Calculated properties

Within r2SCAN+SOC, intermetallic Nb2Pt (space group I4/mcm) is found to have a density of states within about 0.2 eV of the Fermi energy of 0.837 states/eV per atom.
Within r2SCAN+rVV10, V2Co3Al (space group P4/mmm) is found to have a formation energy per atom of -0.32 eV per atom.
cerium oxyselenide (space group P-3m1) was studied in DFT-PBEsol, where its density of states within about 0.2 eV of the Fermi energy equals 2.239 states/eV per atom, its near-E_F spin polarization equals 90.04 % and its largest atomic spin magnetic moment equals 0.768 Bohr magnetons.
Within rVV10, Ti3S2Se3Te (space group P3m1) (+3.6% shear strain between [11-20] and [1-100]) is found to have a lowest zone-center optical phonon frequency (negative if imaginary) of 22.43 1/cm.
Within PET-OMat-S (machine-learned potential), intermetallic Ti2TaSn (space group P4/mmm) is found to have a formation energy per atom of -0.26 eV per atom.
Within DFT-r2SCAN, tetragonal diiron boride (space group I4/mcm) is found to have a formation energy per atom of -0.24 eV per atom. When it is measured, the formation enthalpy is -71.13 kJ/mol, or -0.2457 eV/atom (298 K).
Within DFT-HSE06, copper(I) nitride (space group Pm-3m) (+2.25% biaxial strain in the (001) plane, other dimensions held) is found to have a theoretical direct band gap of 1.811 eV, an E_strain of 11.91 meV/atom and an avg. in-plane stress (+ = tension) of 5.727 GPa. Measurements on Cu3N (Pm-3m) find a smallest direct gap of 2.22 eV (film, deposited at N2 flow ratio 0.7, 5.0 Pa, Tauc plot).
Within TM, RbAg2YCl6 (space group R-3) is found to have a formation energy per atom of -1.58 eV per atom.
Within MACE-MPA-0 (machine-learned potential), CsCd4P2As (space group P4/mmm) is found to have a formation energy per atom of -0.20 eV per atom.
Within MACE-MPA-0 (machine-learned potential), intermetallic LaFe2Ga2 (space group I4/mmm) is found to have a V/N of 18.4 Å³ per atom.
Within DFT-PBEsol, magnesium zinc selenide (MgZn2Se3) (space group Cm) is found to have a hole eff. mass (directional harmonic avg.) of 0.313 m₀, a VRH shear modulus G of 21.84 GPa, a modulus of elasticity (Hill average) of 58.22 GPa, an ω_max(Γ) of the simulation cell of 306.1 1/cm, a ΔH_mix relative to MgSe (R3m) and ZnSe (R3m) of 14.25 meV/atom and a ν (Hill average) of 0.333.
Within HISS, LaRu2SiAs (space group I4mm) is found to have a V/N of 17.8 Å³ per atom.
CaO (space group P63/mmc) (+1.5% biaxial strain in the (0001) plane, other dimensions held) was studied in r2SCAN+D4, where its theoretical direct band gap equals 3.882 eV. As measured, unstrained CaO (Fm-3m) has a smallest direct gap of 7.08 eV (assigned to Γ though others put the least direct gap at X, at an unstated temperature).
Rb2Li2ThO4 (space group C2/m) (+0.75% biaxial strain in the (010) plane) was studied in MACE-MPA-0 (machine-learned potential), where its V/N equals 17.0 Å³ per atom.
Li2HgGeS2Te2 (space group C2) was studied in optPBE-vdW, where its CBM effective mass equals 0.15 m₀.
Within DFT-HSE06, In2AlAs2Sb (space group I-4m2) (at 6 GPa) is found to have a theoretical energy gap of 1.25 eV.
Within mTASK, InAlN2 (space group R-3m) (-0.8% biaxial strain in the (11-20) plane) is found to have a theoretical energy gap of 3.07 eV. Experimentally, Al0.5In0.5N (alloy, wurtzite, P63mc) has an optical gap of 2.56 eV (film, sputtered on sapphire, degenerate n-type 10^20-10^21 cm-3, Burstein-Moss shifted).
La2SeO5 (space group Aem2) was studied in rVV10 (remark: doubtful), where its hole eff. mass (directional harmonic avg.) equals 2.726 m₀.
Within HSEsol, inverse Heusler Ti2CoSi (on the lattice of Ti2CoGa) (remark: doubtful) is found to have a magnetic moment of 0.75 Bohr magnetons per atom.
sodium indium gallium sulfide (Na2InGaS4) (space group I-4) was studied in DFT-PBEsol, where its V/N equals 24.3 Å³ per atom.
wurtzite cadmium sulphide (+2% uniaxial strain along [11-20]) was studied in Stillinger-Weber (force field), where its V/N equals 25.1 Å³ per atom. As measured, unstrained CdS (P63mc) has a volume of 25.12 Å³/atom (diffraction).
Cs2Au2Zn2TeSe3 (space group Cm) was studied in PET-MAD-S 1.6 (machine-learned potential), where its formation energy per atom equals -0.85 eV per atom.
silver zirconium indium carbide (AgZr4InC2) (space group P-6m2) was studied in DFT-PBEsol, where its V/N equals 17.4 Å³ per atom.
CrB-type yttrium monosilicide was studied in CHGNet 0.3.0 (machine-learned potential), where its V/N equals 21.7 Å³ per atom.
Within HSEsol, MgCdSTe (space group P3m1) (+1% uniaxial strain along [0001], other dimensions held) is found to have a theoretical direct band gap of 1.426 eV, an E_strain of 0.612 meV/atom and an applied uniaxial stress (σ > 0 for tension) of 0.836 GPa.
CsCl-type RuSi (space group Pm-3m) (+3.38% shear strain between [110] and [001]) was studied in DFT-HSE06 (remark: without LO-TO splitting), where its highest optical phonon frequency at Γ equals 273 1/cm.
Within MS0, intermetallic Ga7Al (space group P-6m2) is found to have a density of states within about 0.2 eV of the Fermi energy of 0.373 states/eV per atom.
Within mBEEF, intermetallic Mg3TaPd4 (space group P4/mmm) is found to have a theoretical energy gap of 0.00 eV.
HgZnSe2 (space group P63mc) was studied in PET-OMAD-S (machine-learned potential), where its elastic constant C44 equals 18.31 GPa, its ν (Hill average) equals 0.340, its longitudinal sound velocity v_l (polycrystalline) equals 3.434 km/s, its polycrystalline shear wave velocity equals 1.693 km/s and its Debye temperature from elastic wave velocities equals 192.4 K.
C54 TiSi2 (space group Fddd) (+2.4% uniaxial strain along [001]) was studied in DFT-HSE06, where its theoretical energy gap equals 0.00 eV. In the lab, unstrained TiSi2 (Fddd) shows a band gap of 0 eV (a metal, no gap).
Within WC, chalcopyrite zinc germanium nitride is found to have a theoretical direct band gap of 1.608 eV. When ZnGeN2 (orthorhombic, Pna21) is measured, the band gap is 3.3 eV.
NbW3Mo2C3 (space group P3m1) was studied in DFT-PBEsol, where its room-temperature resistivity equals 14.5 μΩ·cm.